DFT results

compound  symmetry  system  lab value  theory  remark  result
Ce2S2Te  P-3m1  -  -  mTASK  -  net magnetization 0.40 μB per atom
orthorhombic PdSi  -  -  volume = 14.65 Å³/atom (diffraction)  r²SCAN  -  mean atomic volume 14.8 A^3/atom
NbMo<sub>6</sub>  Fmmm, no. 69  -  -  r²SCAN  -  electronic DOS in a window of about ±0.2 eV centered on the Fermi energy 0.493 states/eV per atom
Zn<sub>2</sub>HgS<sub>2</sub>Te  I-4m2, no. 119  -  -  Stillinger-Weber (force field)  -  min. optical phonon freq. at Γ (imag. as negative) 74.57 cm-1
Ge<sub>2</sub>SSe  -  sheet  -  HSE06@PBE  -  CBM depth below vacuum 3.03 eV
CoB<sub>2</sub>PbO<sub>6</sub>  R-3, no. 148  -  -  GGA-PBEsol  doubtful: the run may have ended in a false, metastable or unconverged electronic or spin state  net magnetization 0.31 μB per atom
TaRu  P4/mmm  +1.5% uniaxial strain along [001]  unstrained TaRu (P4/mmm): volume = 15.96 Å³/atom (diffraction)  PET-OMat-S (machine-learned potential)  -  mean atomic volume 16.1 A^3/atom
La<sub>4</sub>PSbAs<sub>2</sub>  Cmmm, no. 65  -2.25% biaxial strain in the (001) plane  -  r²SCAN  -  calculated E<sub>g</sub> 0.00 eV
kesterite Cu2ZnSnSe4  I-4  +4.5% shear strain between [100] and [001]  unstrained Cu2ZnSnSe4 (kesterite, I-4): band gap = 1.0 eV (approximate value)  HSEsol  -  calculated direct gap E<sub>g</sub>,dir 0.604 eV
NiGe<sub>2</sub>SeTe<sub>2</sub>  I4/mmm, no. 139  -  -  r²SCAN  not the ground state; doubtful  mean atomic volume 22.5 A^3/atom
C<sub>6</sub>Al<sub>2</sub>Cl<sub>10</sub>N<sub>2</sub>S<sub>4</sub>  P-1, no. 2  at 0.5 GPa  -  HSE06+D3(BJ)  doubtful  electron band mass 2.09 m_e
PrAuO<sub>3</sub>  R-3c, no. 167  -  -  r²SCAN  -  mean atomic volume 13.6 A^3/atom
HfZr2S4Se2  P-3m1  -  -  r²SCAN  doubtful: it includes the strain energy of another functional's geometry  ΔE<sub>f</sub> -1.75 eV atom⁻¹
Nb<sub>8</sub>Rh  Fmmm, no. 69  -  -  HISS  -  mean atomic volume 17.2 A^3/atom
Nb<sub>2</sub>Mn<sub>3</sub>Au  P6<sub>3</sub>/mmc, no. 194  -  -  PET-OMat-S (machine-learned potential)  -  min. optical phonon freq. at Γ (imag. as negative) 66.33 cm-1
V<sub>5</sub>Pd<sub>2</sub>  I4/mmm, no. 139  -  -  r²SCAN  -  electronic DOS in a window of about ±0.2 eV centered on the Fermi energy 0.945 states/eV per atom
CoPt<sub>2</sub>Cu<sub>3</sub>  Pmmm, no. 47  -  -  LDA  -  electronic DOS in a window of about ±0.2 eV centered on the Fermi energy 0.730 states/eV per atom; spin polarisation near the Fermi level -43.62 %; Voigt–Reuss–Hill shear modulus 84.63 GPa; aggregate Young's modulus Y (VRH) 226.6 GPa; largest local magnetic moment (spin contribution) 1.762 Bohr magnetons; orbital moment of the most magnetic element 0.013 Bohr magnetons
double perovskite Ba<sub>2</sub>CdReO<sub>6</sub>  -  -  -  PBEsol+SOC  -  electronic DOS in a window of about ±0.2 eV centered on the Fermi energy 0.513 states/eV per atom; largest local magnetic moment (spin contribution) 0.608 Bohr magnetons; magnitude of the largest atomic orbital magnetic moment 0.230 Bohr magnetons
C18H4F4N4S4  P-1  at 2 GPa  C18H4F4N4S4 (P-1) at ambient pressure: volume = 12.15 Å³/atom (93 K, diffraction)  rVV10  -  mean atomic volume 10.9 A^3/atom
C<sub>14</sub>H<sub>8</sub>ClNO<sub>2</sub>  P2<sub>1</sub>2<sub>1</sub>2<sub>1</sub>, no. 19  at 4.5 GPa  -  r²SCAN+D3(BJ)  -  longest Cl–neighbour distance in the first coordination sphere 1.722 Å; ΔV/V -17.38 %
La3GeS2  C2/m  C2/m order  -  HSE  -  calculated E<sub>g</sub> 0.00 eV
Ca2N2Cl  C2/c  -  -  HSE  -  electronic DOS in a window of about ±0.2 eV centered on the Fermi energy 0.126 states/eV per atom
Cu2NiSn  P4/mmm  -1.5% uniaxial strain along [110]  -  rev-vdW-DF2  -  calculated E<sub>g</sub> 0.00 eV
C4H10N2O4  P212121  -0.5% biaxial strain in the (001) plane  unstrained C4H10N2O4 (P212121): volume = 8.11 Å³/atom (diffraction)  r²SCAN+D3(BJ)-ATM  -  mean atomic volume 7.7 A^3/atom
InGa<sub>3</sub>N<sub>4</sub>  R3m, no. 160  -  InGa3N4 (alloy, P63mc): band gap = 2.55 eV (film, 105 nm, 295 K, optical transmission)  HSE  -  calculated E<sub>g</sub> 1.75 eV
C<sub>13</sub>H<sub>17</sub>F<sub>2</sub>N<sub>5</sub>O<sub>2</sub>Pt  P-1, no. 2  -  -  rVV10  -  bulk elastic modulus 14 GPa
Ti2GaN  R-3m  -  -  MACE-MPA-0 (machine-learned potential)  -  Voigt–Reuss–Hill shear modulus 80.53 GPa; aggregate Young's modulus Y (VRH) 204.0 GPa; elastic stiffness c11 277.8 GPa; elastic stiffness c12 81.45 GPa; elastic stiffness c13 82.78 GPa; elastic stiffness c33 261.0 GPa
SrMnSb<sub>2</sub>  P4/nmm, no. 129  -0.75% biaxial strain in the (001) plane  -  GGA-PBEsol  -  net magnetization 0.00 μB per atom
Mo<sub>2</sub>As<sub>2</sub>P  Imm2, no. 44  Imm2 order with 30% unlike pairs  -  r²SCAN  -  ΔE<sub>f</sub> -0.34 eV atom⁻¹
Pt<sub>2</sub>Si  I4/mmm, no. 139  +2% uniaxial strain along [110]  -  HSE  -  calculated E<sub>g</sub> 0.00 eV
V<sub>2</sub>MoSe<sub>4</sub>Te<sub>2</sub>  P-6m2, no. 187  -  -  rev-vdW-DF2  -  unit-cell edge length a 3.390 Å; c-axis length 20.17 Å; D<sub>calc</sub> 6.362 g cm⁻³; mean nearest-neighbor separation 2.579 Å
Hf<sub>2</sub>TiRu  P4/mmm, no. 123  -  -  HSE  -  electronic DOS in a window of about ±0.2 eV centered on the Fermi energy 0.797 states/eV per atom; Fermi velocity averaged over the Fermi surface 4.144 10⁵ m/s